Simulation summary

B₂P₂O₇F₂ [P2₁2₁2, #18] by HSE06 -> computed bandgap energy 7.99 eV
Li3PO2S2 [P21/c] by r²SCAN+rVV10 -> computed bandgap energy 4.16 eV
O3-NaRhO₂ [R-3m, #166] by HSE06 -> computed bandgap energy 3.25 eV [experiment: band gap = 1.8 eV (298 K, UV-vis diffuse reflectance)]
rhombohedral LaGaO₃ by HSE06 -> computed bandgap energy 5.47 eV [experiment: LaGaO3 (Pnma): band gap = 4.4 eV]
Ti₃SnB₄ [P-6m2, #187] by r2SCAN -> computed bandgap energy 0.00 eV
SrMg₂As₂ [P-3m1, #164], start: r²SCAN by GW (G₀W₀@r²SCAN) -> computed bandgap energy 2.41 eV
TiSn₂O₆ [Cm, #8] by HSE06 -> computed bandgap energy 3.73 eV
SbOCl [Pnma] by DD-r²SCANH with spin-orbit coupling -> computed bandgap energy 4.84 eV